Computed values

At the r2SCAN level, CdGaSbS in Pmn21 shows an average volume per atom of 27.1 Å³/atom.
At the r2SCAN level, Y2CoSi2 in C2/m, #12 shows an average volume per atom of 18.9 Å³/atom.
According to r2SCAN, YBi(AsO4)2 in I-4m2, #119 has an average volume per atom of 13.7 Å³/atom.
At the HSEsol level, cubic InAs in F-43m, #216 shows an average volume per atom of 27.6 Å³/atom. In the lab, InAs (F-43m) shows a volume of 27.79 Å³/atom (diffraction).
According to r2SCAN, Cd11In in I41/amd has an average volume per atom of 23.3 Å³/atom.
At the HSE06+D3 level, ScInS3 in Cmc21, #36 shows an average volume per atom of 21.4 Å³/atom.
At the r²SCAN+rVV10 level, Cd3Te2S in Cmc21, #36 shows an average volume per atom of 31.1 Å³/atom.
According to r2SCAN, Sc3TaRu3 in R3m has an average volume per atom of 17.7 Å³/atom.
At the r2SCAN level, Sc4O4SeS2 in Amm2, #38 shows an average volume per atom of 14.5 Å³/atom.
At the HSE06+D3 level, CdGe2I6 in P-31m, #162 shows an average volume per atom of 34.0 Å³/atom.
According to HSEsol, CaCdSe2 in P4/nmm has an average volume per atom of 23.8 Å³/atom.
At the r2SCAN level, ZnFeGaO4 in Imma, #74 shows an average volume per atom of 10.6 Å³/atom.